Simulation summary

MoOCl$_{2}$ (molybdenum oxydichloride) (C2/m, monoclinic) by r2SCAN+D4 → volume per atom 19 Å³/atom
CsTmCdTe$_{3}$ (Cmcm, orthorhombic) by r2SCANh → volume per atom 38 Å³/atom [lab value: volume 36.54 Å³/atom (293 K, diffraction)]
CsBiGeS$_{4}$ (P2$_{1}$/c, monoclinic) by DFT (r2SCAN) → a-axis lattice constant 6.656 Å, b lattice parameter 6.985 Å, length of lattice vector c 19.363 Å, lattice angle β 111.79 °
PbCuAsS$_{3}$ (Pmn2$_{1}$, orthorhombic) by HSE06+D3 → a-axis lattice constant 7.582 Å, b lattice parameter 7.939 Å, length of lattice vector c 8.538 Å [lab value: a = 7.636, b = 8.081, c = 8.747 Å (diffraction, on the paper's own axes)]